Simulation summary

DFT (r2SCAN) run on magnesium cyanamide [R-3m, No. 166], ε_biax = -1.5% in the (11-20) plane, all other strains zero (remark: doubtful) finished: electron effective mass m* = 0.95 m_e
DFT (r2SCAN) run on Ni₂SnSb [P-6m2, No. 187], (11-20) in-plane biaxial strain of +0.75% finished: (11-20) out-of-plane strain = -0.762 %
DFT-PBEsol run on Sr₂CoN₂O₈ [C2/m, No. 12], pressurized to 8 GPa finished: magnetic moment per atom = 0.08 Bohr magnetons per atom
r²SCAN+D3(BJ) run on C₂₆H₁₀N₄ [P-1, No. 2], pressurized to 2 GPa finished: atomic volume = 9.6 Å³ per atom [experiment: C26H10N4 (P-1) at ambient pressure: volume = 12.45 Å³/atom (100 K, diffraction)]
hybrid DFT (HSE06) run on platinum tetrafluoride [I4₁md, No. 109], uniaxial [110] strain of -0.75% finished: calculated E_gap = 3.39 eV
DFT (r2SCAN) run on Sc3In3WO12 [R3] finished: orientationally averaged effective hole mass (harmonic average) = 1.909 m_e
LDA (VWN) run on NiAs-type AuSn, (0001) in-plane biaxial strain of +1% finished: density of states N(E) averaged over approximately E_F ± 0.2 eV = 0.334 states/eV per atom, mean Fermi speed = 11.44 10⁵ m/s
EV93 run on CsLiZnTe₂ [I-4m2, No. 119] finished: calculated lowest direct bandgap = 2.122 eV
hybrid DFT (HSE06) run on Mg₅Ag₆Al [Immm, No. 71] finished: calculated E_gap = 0.00 eV
PET-OMAD-S (machine-learned potential) run on ScTaP₂ [P4/mmm, No. 123] finished: bulk modulus B = 141 GPa
PET-OMAD-S (machine-learned potential) run on ordered TaZr₀.₅Ti₀.₅Si₂ [Pm, No. 6] finished: enthalpy of formation = -0.74 eV atom⁻¹
DFT-PBEsol run on PuAl [P4/mmm, No. 123] finished: enthalpy of formation = -0.38 eV atom⁻¹